{"compound": "NaCl-type GaTe", "system": "-1% uniaxial strain along [111]", "method": "HSE", "volume per atom [Å^3/atom]": 25.1, "lab value": "unstrained GaTe (C2/m): volume 29.94 Å³/atom (diffraction)"}
{"compound": "Ba2Au3Ga", "space_group": "Pmm2", "method": "PET-MAD-S 1.6 (machine-learned potential)", "softest optical mode frequency at q = 0 (negative if unstable) [cm^-1]": 46.00}